Computed values

BaRhO6I (space group P312), +6.75% shear strain between [11-20] and [0001] by PBEsol (remark: without LO-TO splitting) → top zone-centre optical mode 658 cm^-1
antifluorite dicalcium germanide by PET-OMat-S (machine-learned potential) → volume 31 A^3/atom; vs experiment: Ca2Ge (P63mc): volume = 31.39 Å³/atom (diffraction)
orthorhombic K2PbBiSb (space group Ima2, orthorhombic) by rev-vdW-DF2 → average DOS within approximately ±0.4 eV of the Fermi level 0.606 states/eV per atom, highest Γ-point phonon frequency of the simulation cell 135.5 cm^-1, mixing energy relative to K2PbSb2 and K2PbBi2 in the Ibam structure 1.093 meV per atom
orthorhombic Cs2Sn2Cl5I (space group Amm2, orthorhombic) by PBEsol → volume 36 A^3/atom
SrLi2GeS2Se2 (space group C2), +1% biaxial strain in the (001) plane by r²SCAN → a 10.48 Å, unit cell dimension b 6.795 Å, c 6.730 Å, mass per unit volume 3.577 g/cc, mean distance to the closest neighbouring atom 2.435 Å, shortest Sr–X distance (X in the first shell) 3.150 Å
rhombohedral FeCo3 (space group R-3m, rhombohedral) by PBEsol → volume 11 A^3/atom
tetragonal Sr4PBiO (space group I4mm, tetragonal) by r²SCAN+D3(BJ) → average ε∞ 7.167, direction-averaged n(0) 2.677
orthorhombic Pb3SiGe4 (space group Pmm2, orthorhombic) by r²SCAN → heat of formation 0.2 eV atom⁻¹